Calculated properties

Crystal & Symmetry & Case & Theory & Remark & Calculated band-gap energy [eV] & experiment \\
\hline
Ag$_3$Hf & P4/nmm & same cell size and shape as TiAg$_3$ & HSE06 & - & 0.00 & - \\
F$_6$KNRb$_2$ & Fm$\bar{3}$m & - & HSE06 & - & 4.46 & - \\
rhombohedral BN & - & - & BEEF-vdW & doubtful: it relaxed to a cell whose proportions differ from the given one's by over 8% & 4.56 & optical gap = 5.95 eV (3-layer polytype, 8 K, micro-photoluminescence) \\
AlCCr$_2$ MAX phase & - & - & WC & - & 0.00 & band gap = 0 eV (MAX phase, a metal, no gap) \\